Calculated properties

indium sulfide, 2D form / PBEsol / me*: 0.25 mₑ
211 MAX phase AlNb2C / r2SCAN / formation energy from the elements: -0.63 eV per atom
AlGa5N6 (Cm), -1.2% biaxial strain in the (001) plane / PBEsol / cell length a: 11.54 angstrom / length of lattice vector b: 3.132 angstrom / c-axis length: 7.590 angstrom / density ρ: 5.761 g/cm3 / mean nearest-neighbour distance: 1.917 angstrom / shortest center-to-vertex distance in the Al coordination polyhedron: 1.889 angstrom
NbLu3O7 (Cmmm) / r2SCAN / formation energy from the elements: -3.57 eV per atom
SnZrSe4, 2D form, on the lattice of ZrSnS4 / PBE / near-Fermi-level density of states (DOS, window half-width ≈ 0.2 eV): 0.206 states/eV per atom
Cr6C5 (C2/m) / PBEsol / V/N: 9.0 Å³ per atom
ordered In0.25Ga0.375Al0.375N (Pm), -1% biaxial strain in the (001) plane / HSE06@PBE / theoretical band-gap energy: 2.23 eV
FeTa4Te4Se4 (F-43m) / LDA (remark: not the ground state) / magnetic moment per atom: 0.31 μ_B/atom
ordered Hg0.125Zn0.875Te (Pm), +3% biaxial strain in the (010) plane / PBEsol / hole conductivity effective mass (directional harmonic mean): 0.135 mₑ / E_strain: 14.06 meV atom⁻¹ / mean in-plane stress σ∥ (positive = tensile): 2.618 GPa
ordered Hf0.75Zr0.25O2 (P-4m2) / GW (G0W0 from PBE) / theoretical minimum vertical band gap: 6.011 eV
SnSi5 (Amm2) / PBEsol (remark: doubtful: it includes the strain energy of another functional's geometry) / formation energy from the elements: 0.09 eV per atom
α-NaAlO2 (R-3m) / GLLB-SC (remark: doubtful) / hole conductivity effective mass (directional harmonic mean): 1.339 mₑ
Nb2BiSbS4 (P-3m1), +1% biaxial strain in the (0001) plane, other dimensions held / PBE / E_strain: 2.448 meV atom⁻¹ / mean in-plane stress σ∥ (positive = tensile): 1.970 GPa
cubic indium nitride / PBEsol / V/N: 15.4 Å³ per atom; vs measured: InN (P63mc): volume 15.39 Å³/atom (diffraction)
MoW2Te6 (P3m1) / LDA / theoretical minimum vertical band gap: 0.933 eV
cubic zirconia (Fm-3m) / GW (G0W0 from PBE) / theoretical band-gap energy: 4.89 eV; vs measured: band gap 5.8 eV (cubic fluorite, indirect)